Computed values

1. ReTe2 in Pa-3, -1.6% biaxial strain in the (110) plane: GGA-PBE density of states N(E) averaged over approximately EF ± 0.4 eV 0.933 states/eV per atom, spin polarization around the Fermi energy -28.44 %, largest local magnetic moment (spin contribution) 0.467 μB, total energy per atom referenced to zero strain 8.404 meV per atom, mean biaxial stress (tension positive) -3.593 GPa
2. SnSi5C6 in C2, monoclinic, +0.8% biaxial strain in the (100) plane: SevenNet-0 (machine-learned potential) total energy per atom referenced to zero strain 1.933 meV per atom, mean biaxial stress (tension positive) 3.396 GPa
3. alpha-quartz germania in P3221, trigonal: GGA-PBEsol V/N 13.6 A^3/atom [experiment: volume 13.53 Å³/atom (diffraction)]
4. bismuth(III) oxide in Fd-3m, cubic: LDA CBM effective mass 0.53 m_e
5. barium cuprate in Pmma, orthorhombic: LDA+U magnetic moment per atom 0.24 μ_B/atom
6. Ti-Ta-Co compound TiTa3Co8 in P3m1, trigonal, -1.5% uniaxial strain along [0001]: EAM (force field) V/N 12.9 A^3/atom
7. Cs2LiInI6 in P4/mmm: r²SCAN (remark: doubtful: it includes the strain energy of another functional's geometry) formation energy per atom -1.35 eV atom⁻¹
8. Ag8S in Immm: GGA-PBEsol density of states N(E) averaged over approximately EF ± 0.2 eV 0.190 states/eV per atom
9. NaCuH2S2 in Pccm, +1% biaxial strain in the (010) plane, other dimensions held: r²SCAN CBM effective mass 0.40 m_e
10. In3P2As in Imm2, orthorhombic: GGA-PBEsol energy relative to the Pmm2 ordering -1.300 meV per atom
11. HfZrSSe3 in P3m1, trigonal, +1.5% biaxial strain in the (0001) plane: PBE+D3(BJ) V/N 24.2 A^3/atom
12. Hg4ZnS2Se3 in Imm2, orthorhombic: PET-OMat-S+D3(BJ) (machine-learned potential) formation energy per atom -0.28 eV atom⁻¹